Simulation summary

When tetragonal Mn6SnGeC2 (P4/mmm, no. 123) is calculated with GGA-PBEsol, the formation energy is -0.1 eV/atom.
We ran PW91 on D023 MnPd3 (I4/mmm, no. 139) (AFM stacking of FM (100) layers) (remark: doubtful) and found that its near-Fermi-level density of states (DOS, window half-width ≈ 0.4 eV) is 0.767 states/eV per atom.
We ran HSE06 hybrid DFT on tetragonal SrEuTi2O6 (I-42m, no. 121) and found that its magnetic moment per atom is 0.7 μB/atom.
We ran HSE06@PBE on rhombohedral CaZnSeTe (R3m, no. 160) (under an applied pressure of 6 GPa) and found that its computed VBM–CBM gap is 1.4 eV.
When CdInAlO4 (R3m) (-2% uniaxial strain along [11-20]) is calculated with PBEsol+D3, the computed minimum direct band gap is 1.004 eV.
We ran DFT-LDA on rhombohedral MoCu5 (R-3c, no. 167) (biaxially strained by +1.5% in the (0001) plane) and found that its mean atomic volume is 12 A^3/atom.
When monoclinic Mg3In2GeO8 (Cm, no. 8) is calculated with SevenNet-0 (machine-learned potential), the frequency of the lowest Γ-point optical mode (negative values denote imaginary frequencies) is 86.19 cm^-1.
We ran GGA-PBEsol on rhombohedral NaLa2FeO6 (R-3, no. 148) (biaxially strained by -1% in the (11-20) plane) and found that its c-axis length is 12.88 Å, its density ρ is 6.286 g/cm³, its ⟨d_NN⟩ is 1.980 Å, its shortest Na nearest-neighbour distance is 2.171 Å, its longest Na bond length in the first coordination shell is 2.198 Å and its out-of-plane strain ε_⊥ for the (11-20) orientation is 0.811 %.
When tetragonal Ti5Te4 (I4/m, no. 87) (under an applied pressure of 4 GPa) is calculated with PET-OMat-S (machine-learned potential), the mean atomic volume is 21 A^3/atom. As measured, Ti5Te4 (I4/m) at ambient pressure has a volume of 21.65 Å³/atom (diffraction).
When PbZnSe2 (R-3m) is calculated with GGA-PBEsol (remark: doubtful), the near-Fermi-level density of states (DOS, window half-width ≈ 0.2 eV) is 0.055 states/eV per atom.
We ran GGA-PBE on tetragonal LiScCoH5 (P4/nmm, no. 129) (biaxially strained by +1.5% in the (001) plane) (remark: doubtful) and found that its frequency of the lowest Γ-point optical mode (negative values denote imaginary frequencies) is 107.9 cm^-1.
We ran PET-MAD-S 1.6 (machine-learned potential) on NaAlSi (P4/nmm) and found that its mean atomic volume is 21 A^3/atom. Experimentally, NaAlSi (P4/nmm) has a volume of 21.03 Å³/atom (diffraction).
When B2 TiRu is calculated with revTPSS, the near-Fermi-level density of states (DOS, window half-width ≈ 0.2 eV) is 0.245 states/eV per atom and the average v_F is 7.330 10⁵ m/s.
When hexagonal LuAl3 (P63/mmc, no. 194) is calculated with r2SCAN meta-GGA, the near-Fermi-level density of states (DOS, window half-width ≈ 0.2 eV) is 0.323 states/eV per atom.
When hexagonal IrRhCu6 (P-6m2, no. 187) (under an applied pressure of 8 GPa) is calculated with DFT-LDA, the mean atomic volume is 11 A^3/atom.
We ran HSEsol on 2H-ZnS and found that its computed VBM–CBM gap is 3.2 eV. Experiment gives ZnS (P63mc) a band gap of 3.91 eV (2H, 2 K, gap at Gamma).